Simulation summary

| Crystal | Space group | Case | Theory | Remark | Volume [Å³ per atom] | experiment |
|---|---|---|---|---|---|---|
| Zr6FeGa5 | Immm | - | PBEsol | - | 17.7 | - |
| MoCu | Pmma | - | OFR2 | - | 13.5 | - |
| Au9AlSn2 | P4/mmm | - | PBEsol | - | 17.8 | - |
| Ni3Te4 | R-3m | at 5 GPa | HISS | - | 18.7 | - |
| WAs | Cmcm | +1.5% biaxial strain in the (001) plane | PET-OMAD-S (machine-learned potential) | - | 15.8 | - |
| InGa7Te2Se6 | P3m1 | - | HSE06+D3 | - | 27.2 | - |
| Hg4Sn4S2Te5Se | P2/m | - | r2SCAN | - | 27.5 | - |
| CO2 (carbon dioxide) | Pbcn | P = 3 GPa | r2SCAN+rVV10 | - | 11.4 | CO2 (Pa-3) at ambient pressure: volume = 14.82 Å³/atom (150 K, diffraction) |
| HgBrI | Cmc2_1 | - | MACE-MPA-0+D3(BJ) (machine-learned potential) | - | 35.7 | - |
| Sc3BP4 | R3m | - | PET-MAD-S 1.6 (machine-learned potential) | - | 22.2 | - |
| Hf2Ge | I4/mcm | ε_[110] = +1.5%, uniaxial | r2SCAN+D3(BJ)+SOC | - | 19.1 | - |
| Co5AlCu | I4mm | under biaxial strain of +1.6% in the (001) plane | PBEsol | - | 10.9 | - |
| BiO2 (dibismuth tetroxide) | I4_1/amd | - | TPSS | - | 17.9 | BiO2 (P21/m): volume = 23.80 Å³/atom (298 K, diffraction) |
| PtSi (platinum monosilicide) | Pmmn | - | MACE-MPA-0 (machine-learned potential) | doubtful: it relaxed to a cell whose proportions differ from the given one's by over 8% | 15.3 | PtSi (Pnma): volume = 14.95 Å³/atom (diffraction) |
| CuGa2PS2 | I-4m2 | - | revTPSS | - | 19.3 | - |
| Sn2PTeSe3 | C2 | - | PBEsol | - | 27.3 | - |
| KCoAu3C6N6 | P312 | - | PBEsol | doubtful: the run may have ended in a false, metastable or unconverged electronic or spin state | 17.1 | volume = 18.54 Å³/atom (diffraction) |
| ε-Au3In | - | - | HSE06 | - | 18.4 | volume = 17.98 Å³/atom (diffraction) |
| Ra2SrAl2As4 | C2/m | - | N12 | - | 28.3 | - |
| A15 V3Au | Pm-3n | +2% uniaxial strain along [110] | r2SCAN | - | 14.3 | unstrained V3Au (Pm-3m): volume = 15.57 Å³/atom (diffraction) |
| CsIF6 (cesium hexafluoroiodate(V)) | R-3m | - | AM05 | - | 21.1 | - |
| Ga2NAs | R3m | under biaxial strain of -0.8% in the (0001) plane | r2SCAN | - | 16.6 | - |
| Cs2Rb2HgSb2 | R-3m | - | PBEsol | - | 50.7 | - |
| PdPt4 | C2/m | P = 8 GPa | r2SCAN | - | 14.8 | - |